[DFT-PBE] Na₃Si₁₇ (Fd-3m, cubic): volume per atom = 20 Å³/atom
[DFT-PBEsol] NaMnF₃ (sodium manganese trifluoride) (Pnma, orthorhombic): volume per atom = 13 Å³/atom [measured: volume 12.76 Å³/atom (diffraction)]